- Al<sub>4</sub>CuSi (space group R-3m, #166): DFT-PBEsol (remark: without LO-TO splitting) highest zone-center phonon frequency 320 cm-1
- Fe<sub>2</sub>PdPt (space group P4/mmm, #123), biaxially strained by +2.4% in the (001) plane, cell otherwise fixed: HISS (remark: doubtful: it relaxed to a cell whose proportions differ from the given one's by over 8%; without LO-TO splitting) highest zone-center phonon frequency 201 cm-1
- Ba2AuO2I (space group R-3m): DFT-PBEsol (remark: without LO-TO splitting) highest zone-center phonon frequency 585 cm-1
- H<sub>2</sub>SeSr<sub>2</sub> (space group I4/mmm, #139): DFT (LDA) (remark: without LO-TO splitting) highest zone-center phonon frequency 964 cm-1
- InO<sub>4</sub>Sr<sub>2</sub> (space group I4/mmm, #139): WC (remark: without LO-TO splitting) highest zone-center phonon frequency 686 cm-1
- Hg<sub>2</sub>SSe<sub>4</sub>TeZn<sub>4</sub> (space group Cm, #8): DFT (r2SCAN) (remark: without LO-TO splitting) highest zone-center phonon frequency 264 cm-1
- scandium aluminate (space group R-3c, #167): MACE-MPA-0 (machine-learned potential) (remark: without LO-TO splitting) highest zone-center phonon frequency 732 cm-1
- HfTi3Mo2Pt2 (space group I4mm), +2.4% biaxial strain in the (110) plane, other dimensions held: PET-OMat-S (machine-learned potential) (remark: without LO-TO splitting) highest zone-center phonon frequency 255 cm-1
- beryllium selenide (space group P4/nmm, #129), -1% strain applied along the [100] axis: PET-OMAD-S+D3(BJ) (machine-learned potential) (remark: without LO-TO splitting) highest zone-center phonon frequency 626 cm-1; vs experimental value: BeSe (F-43m): highest zone-centre phonon 501 cm⁻¹ (film, Raman scattering)
- 1T-zirconium ditelluride, +2% strain applied along the [11-20] axis: BEEF-vdW (remark: without LO-TO splitting) highest zone-center phonon frequency 200 cm-1
- NbRh3 (space group Pm-3m), +3% biaxial strain in the (110) plane: DFT (r2SCAN) (remark: without LO-TO splitting) highest zone-center phonon frequency 228 cm-1
- WO3 (space group P4/nmm), +3% shear strain between [001] and [110]: DFT (r2SCAN) (remark: without LO-TO splitting) highest zone-center phonon frequency 1055 cm-1
- scandium tantalate (space group I-4m2, #119), -2.25% [001] uniaxial strain, lateral dimensions fixed: DFT (LDA) (remark: without LO-TO splitting) highest zone-center phonon frequency 703 cm-1
- Ni<sub>5</sub>Pb (space group R32, #155): MACE-MPA-0 (machine-learned potential) (remark: without LO-TO splitting) highest zone-center phonon frequency 227 cm-1
- CsPbO6I (space group P312), at 10 GPa: DFT-PBEsol (remark: without LO-TO splitting) highest zone-center phonon frequency 694 cm-1
- Bi<sub>2</sub>S<sub>4</sub>Sr (space group R-3m, #166): DFT (LDA) (remark: without LO-TO splitting) highest zone-center phonon frequency 270 cm-1